Computed values

DFT-PBE predicts that diamond cubic Si (Fd-3m) has a calculated E_gap of 0.6 eV. Experimentally, it has a band gap of 1.1 eV (diamond cubic).

PET-MAD-S 1.6 (machine-learned potential) predicts that orthorhombic perovskite potassium niobate has a V/N of 13 Å^3/atom. In experiments on KNbO3 (Amm2), the volume is 12.94 Å³/atom (diffraction).

r²SCAN+D3(BJ) gives a sheet of GaSe (two layers, parallel, Se over Ga) a lattice parameter a of 3.753 angstrom, an average distance from each atom to its closest neighbor of 2.444 angstrom, a thickness between the outermost atoms of 12.77 angstrom and a spacing d between monolayer centers in the bilayer of 8.020 angstrom.

PET-OMat-S (machine-learned potential) predicts that delta-hafnium nitride has a formation energy from the elements of -1.8 eV per atom. Experiment gives it a formation enthalpy of -373.6 kJ/mol (cubic, 298 K).

PBE+D3(BJ) gives a sheet of InTe (two layers, parallel, Te over Te) a bilayer binding energy of 0.176 J m⁻².

DFT-PBE predicts that Si2TiV (No. 71) has a calculated E_gap of 0.0 eV.

DFT-PBEsol predicts that CoFe2Mn2Ni (No. 99) (1/1 SL) has a formation energy from the elements of 0.1 eV per atom.

DFT-PBE gives MgNb3 (No. 223) (remark: doubtful: it includes the strain energy of another functional's geometry) a formation energy from the elements of 0.3 eV per atom.

DFT (LDA) predicts that a sheet of HfTe2 (two layers, parallel, Te over a deeper Te) has a work function of 5.0 eV.

HSE06@PBE predicts that ordered GeS0.25Se0.25Te0.5 (No. 6) has a calculated E_gap of 0.7 eV.

HSE06@PBE predicts that ordered Mg0.25Cd0.75Se (No. 215) has a calculated E_gap of 1.8 eV.

hybrid DFT (HSE06) predicts that Al3Ga3P2As2Sb2 (Pc) (2 + 2 superlattice) has a calculated E_gap of 0.9 eV.

revPBE gives hexagonal GeMnNi a total magnetic moment per atom of 1.0 μB/atom.

DFT-PBEsol gives NaMgSb (P4/nmm) an average electron effective mass of 0.42 m_0.

DFT (LDA) gives a two-dimensional structure of BiSbSeTe2 (bilayer, 180° twist, Te on top of Sb) (remark: doubtful) an EA of 4.7 eV.

DFT (LDA) gives FeNbRuSc (No. 99) a total magnetic moment per atom of 0.0 μB/atom.